Calculated properties

At the DFT (r2SCAN) level, orthorhombic PZO shows an atomic volume of 14.4 Å³/atom. In the lab, it shows a volume of 14.25 Å³/atom (300 K, diffraction).
According to DFT (r2SCAN), Ti2CS (P63/mmc) has an atomic volume of 12.5 Å³/atom. In the lab, it shows a volume of 12.49 Å³/atom (diffraction).